G₀W₀@HSE06 run on Li6O(O2)2 in P31m finished: lowest direct QP gap from one-shot GW starting from HSE06 = 7.15 eV, smallest vertical gap relative to the band gap Eg, both from HSE06-based G₀W₀ = 0.28 eV
r2SCAN meta-GGA run on MgNbF6 in No. 2 finished: ΔEf = -3.5 eV/atom
r2SCAN meta-GGA run on LuFe4Al8 in I4/mmm finished: D_calc = 5.46 g cm⁻³, E_hull (compound itself excluded from the hull) = -30 meV/atom, atomization energy per atom = 4.35 eV/atom, density of states at the Fermi energy = 0.45 per eV per atom
r2SCAN+rVV10 run on Fe(OH)Cl2·H2O in P21 finished: total magnetic moment per atom = 0.0 μ_B/atom
r2SCAN meta-GGA run on Ti3BeN in No. 63 finished: average volume per atom = 13 Å3/atom
r2SCAN+rVV10 run on KTaN2 in No. 122 finished: average volume per atom = 18 Å3/atom
r2SCAN+rVV10 run on Cr5O12Cl3 in No. 146 finished: ΔEf = -1.6 eV/atom
HSE06 hybrid DFT run on AgBiCdSe3 in No. 63 finished: calculated energy band gap = 0.4 eV
HSE06 hybrid DFT run on Lu4Hf3N4S6 in No. 6 finished: average volume per atom = 18 Å3/atom
r2SCAN+U+rVV10 run on ScCrF5 in No. 11 finished: calculated energy band gap = 3.0 eV
r2SCAN meta-GGA run on KHSO4 in P1 finished: ΔEf = -1.7 eV/atom [experiment: KHSO4 (Pbca): formation enthalpy -1160.6 kJ/mol (298.15 K)]
r2SCAN+rVV10 run on Fr2CuVS4 in Fddd finished: D_calc = 4.80 g cm⁻³, E_hull (compound itself excluded from the hull) = -50 meV/atom
r2SCAN+rVV10 run on K2NaCoCl6 in No. 87 finished: ΔEf = -1.7 eV/atom
vdW-DF-cx run on Ag2BaSnS4 in No. 23 finished: average volume per atom = 24 Å3/atom [experiment: volume 24.78 Å³/atom (diffraction)]
r2SCAN+rVV10 run on RbVF3 in No. 194 finished: ΔEf = -3.0 eV/atom
r2SCAN+D4 run on H6Si2O in No. 4 finished: calculated minimum vertical gap between the valence and conduction bands = 5.62 eV
DFT (PBE) run on La4PtO5 in No. 164 finished: D_calc = 7.48 g cm⁻³, E_hull (compound itself excluded from the hull) = 64 meV/atom, atomization energy per atom = 6.78 eV/atom
r2SCAN meta-GGA run on CsScSiO4 in No. 216 finished: ΔEf = -3.1 eV/atom
HSE06 hybrid DFT run on K3ZnH5 in I4/mcm finished: calculated energy band gap = 4.8 eV
r2SCAN+rVV10 run on Sr2HfGeO6 in No. 194 finished: total magnetic moment per atom = 0.0 μ_B/atom
r2SCAN+U run on ordered Cs0.5K0.5VF3 in No. 194 finished: average volume per atom = 16 Å3/atom
r2SCAN meta-GGA run on LiTaS3 in C2/m finished: calculated minimum vertical gap between the valence and conduction bands = 1.07 eV
HSE06 hybrid DFT run on TlI in Fm-3m finished: calculated minimum vertical gap between the valence and conduction bands = 2.59 eV [experiment: TlI (Cmcm): band gap 2.8 eV]
r2SCAN+U run on Mg4Mn5(AsO4)6 in No. 5 finished: ΔEf = -2.0 eV/atom
r2SCAN+rVV10 run on AuInTe2 in No. 135 finished: K0 = 29 GPa
DFT (PBE) run on NaBi3S5 in C2/m finished: total magnetic moment per atom = 0.0 μ_B/atom
r2SCAN meta-GGA run on Cs2LiInF6 in No. 164 finished: total magnetic moment per atom = 0.0 μ_B/atom
r2SCAN meta-GGA run on Sm2Bi in No. 139 finished: D_calc = 9.15 g cm⁻³, density of states at the Fermi energy = 0.84 per eV per atom
r2SCAN meta-GGA run on Mg3Be4Ti2N6 in No. 139 finished: total magnetic moment per atom = 0.0 μ_B/atom
r2SCAN meta-GGA run on Sr3SiO5 in No. 130 finished: average volume per atom = 14 Å3/atom [experiment: volume 14.32 Å³/atom (diffraction)]
r2SCAN with spin-orbit coupling run on LaBi3O2Se4 in No. 160 finished: Eg (r2SCAN+SOC) = 0.29 eV
r2SCAN meta-GGA run on Cs2HgCl4 in No. 40 finished: total magnetic moment per atom = 0.0 μ_B/atom